Computed values

Re₇B₃ [P6₃mc] by DFT (r2SCAN) → ΔHf -0.24 eV/atom
B2 RhGa by DFT (r2SCAN) → ΔHf -0.73 eV/atom [measured: formation enthalpy = -146 kJ/mol (give or take 0.024, by direct synthesis calorimetry)]